DFT results

At the r2SCAN meta-GGA level, Ga₄P₃N (#8) shows a V/N of 18.0 Å^3/atom.

At the PET-MAD-S 1.6+D3(BJ) (machine-learned potential) level, In₅GaSe₆ (#8) shows a V/N of 28.5 Å^3/atom.

According to DFT-LDA, orthorhombic InS (#58) has a V/N of 22.2 Å^3/atom. In experiments on InS (Pnnm), the volume is 23.29 Å³/atom (diffraction).

At the r2SCAN meta-GGA level, HfWO4 (Pc) shows a V/N of 10.9 Å^3/atom.

According to DFT (PBE), ordered Cd₀.₅Zn₀.₅SnO₃ (#146) has a V/N of 12.7 Å^3/atom.

At the MACE-MPA-0 (machine-learned potential) level, CrB (#63) shows a V/N of 8.2 Å^3/atom. Measurements on it find a volume of 8.55 Å³/atom (diffraction).

According to PET-OMAD-S+D3(BJ) (machine-learned potential), HfZrS4 (C2/m) has a V/N of 20.3 Å^3/atom.

At the rVV10 level, SnPbGe₂Se₄ (#6) shows a V/N of 27.1 Å^3/atom.

According to DFT (PBEsol), CsRbTiF₆ (#156) has a V/N of 17.2 Å^3/atom.

At the DFT (PBE) level, La₂Sb (#139) shows a V/N of 33.1 Å^3/atom. As measured, La2Sb (I4/mmm) has a volume of 32.32 Å³/atom (diffraction).

According to DFT-LDA, α-SnO (#129) has a V/N of 17.0 Å^3/atom. Experimentally, SnO (P4/nmm) has a volume of 17.46 Å³/atom (diffraction).

At the DFT (PBEsol) level, ScGaAl₂O₆ (#1) shows a V/N of 10.7 Å^3/atom.

According to DFT (PBE), V₂B₃ (#63) has a V/N of 8.3 Å^3/atom. In experiments on it, the volume is 8.41 Å³/atom (diffraction).

According to DFT (PBEsol), 6H-ZnS has a V/N of 19.2 Å^3/atom. In the lab, ZnS (4-layer polytype, P63mc) shows a volume of 19.81 Å³/atom (diffraction).

At the SevenNet-0+D3(BJ) (machine-learned potential) level, Y₃ScIn₄Al₄N₁₂ (#156) shows a V/N of 11.6 Å^3/atom.

According to PET-OMat-S (machine-learned potential), RbLi4La (P6/mmm) has a V/N of 35.9 Å^3/atom.

According to PET-OMAD-S (machine-learned potential), PtPdSi₂ (#26) has a V/N of 14.7 Å^3/atom.

At the SevenNet-0+D3(BJ) (machine-learned potential) level, ordered HfSe₀.₇₅S₁.₂₅ (#8) shows a V/N of 22.4 Å^3/atom.

According to PET-OMat-S (machine-learned potential), Li2Ga2AlGe (P1) has a V/N of 17.8 Å^3/atom.

According to WC, TaWC₂ (#25) has a V/N of 10.9 Å^3/atom.

According to PET-OMat-S (machine-learned potential), ordered Sr₃.₅Ca₀.₅InBi (#42) has a V/N of 40.4 Å^3/atom.

At the PET-OMAD-S (machine-learned potential) level, ordered GaP₀.₅As₀.₅ (#156) shows a V/N of 21.4 Å^3/atom.

According to DFT-LDA, Ru₃IrO₈ (#10) has a V/N of 10.1 Å^3/atom.

According to MACE-MPA-0+D3(BJ) (machine-learned potential), InGa₅Te₅Se (#8) has a V/N of 29.4 Å^3/atom.